{"compound": "CrB-type vanadium monoboride", "space_group": "Cmcm", "method": "PET-OMAD-S (machine-learned potential)", "cell volume per atom [Å^3/atom]": 9, "experiment": "volume 9.43 Å³/atom (diffraction)"}
{"compound": "MnRh", "space_group": "Pm-3m", "system": "-1% biaxial strain in the (001) plane", "method": "PBE", "cell volume per atom [Å^3/atom]": 14, "experiment": "unstrained MnRh (Pm-3m): volume 14.20 Å³/atom (diffraction)"}
{"compound": "Cu2MnGaSe4", "space_group": "I-4", "system": "+1% uniaxial strain along [001]", "method": "MACE-MPA-0 (machine-learned potential)", "cell volume per atom [Å^3/atom]": 23}
{"compound": "ordered Ta0.5Nb0.5C", "space_group": "Imm2", "method": "SevenNet-0 (machine-learned potential)", "cell volume per atom [Å^3/atom]": 12}
{"compound": "SrTi2ZrO6", "space_group": "R32", "method": "PBE", "cell volume per atom [Å^3/atom]": 12}
{"compound": "Ge2BiSb3Te8", "space_group": "Pm", "method": "r2SCAN", "cell volume per atom [Å^3/atom]": 31}
{"compound": "ordered Ba0.5Sr0.5ZrO3", "space_group": "P4/mmm", "system": "at 3 GPa", "method": "PBE", "cell volume per atom [Å^3/atom]": 15}
{"compound": "CaMgCuS3", "space_group": "P-62m", "method": "PBE", "cell volume per atom [Å^3/atom]": 21}
{"compound": "PtPdNi2Si4", "space_group": "Pm", "system": "+1% biaxial strain in the (001) plane", "method": "MACE-MPA-0 (machine-learned potential)", "cell volume per atom [Å^3/atom]": 14}
{"compound": "ZrCd3", "space_group": "Pm-3m", "method": "r2SCAN+rVV10", "cell volume per atom [Å^3/atom]": 21, "experiment": "ZrCd3 (P4/mmm): volume 20.99 Å³/atom (diffraction)"}
{"compound": "AuTe2I", "space_group": "Pmma", "method": "PET-MAD-S 1.6 (machine-learned potential)", "cell volume per atom [Å^3/atom]": 32, "experiment": "volume 30.24 Å³/atom (diffraction)"}
{"compound": "Cu3TaSe2Te2", "space_group": "Cmm2", "method": "PET-OMat-S (machine-learned potential)", "cell volume per atom [Å^3/atom]": 25}
{"compound": "MgCdZnO3", "space_group": "P3m1", "system": "+3% uniaxial strain along [0001]", "method": "PET-OMAD-S (machine-learned potential)", "cell volume per atom [Å^3/atom]": 13}
{"compound": "B2 HfOs", "method": "PET-OMat-S (machine-learned potential)", "cell volume per atom [Å^3/atom]": 17, "experiment": "volume 16.99 Å³/atom (diffraction)"}
{"compound": "Pb3Si", "space_group": "R3m", "method": "PBE", "cell volume per atom [Å^3/atom]": 37}
{"compound": "L12 Pt3In", "space_group": "Pm-3m", "method": "PBEsol", "cell volume per atom [Å^3/atom]": 16, "experiment": "volume 15.86 Å³/atom (diffraction)"}
{"compound": "BaSrNb2O6", "space_group": "P4/mmm", "method": "PET-OMat-S (machine-learned potential)", "cell volume per atom [Å^3/atom]": 14}
{"compound": "MgZn2Te3", "space_group": "Pmm2", "method": "r2SCAN", "cell volume per atom [Å^3/atom]": 30}
{"compound": "ZrSnS3Se", "space_group": "P3m1", "system": "+0.75% uniaxial strain along [1-100]", "method": "PET-OMat-S+D3(BJ) (machine-learned potential)", "cell volume per atom [Å^3/atom]": 23}
{"compound": "Mg2PdZn", "space_group": "P4/mmm", "system": "+0.5% uniaxial strain along [001]", "method": "PET-OMat-S (machine-learned potential)", "cell volume per atom [Å^3/atom]": 17}
{"compound": "ordered CsPbBr1.5I1.5", "space_group": "Pmmm", "system": "at 2 GPa", "method": "r2SCAN", "cell volume per atom [Å^3/atom]": 43}
{"compound": "Pb5Si3C2", "space_group": "Cm", "method": "PET-OMat-S (machine-learned potential)", "cell volume per atom [Å^3/atom]": 24}
{"compound": "Au5Pd3Sn8", "space_group": "P-3m1", "system": "+1.5% biaxial strain in the (0001) plane", "method": "r2SCAN", "cell volume per atom [Å^3/atom]": 22}
{"compound": "Mn3PtTe4", "space_group": "C2/m", "system": "spins alternating (010) planes", "method": "LDA", "cell volume per atom [Å^3/atom]": 20}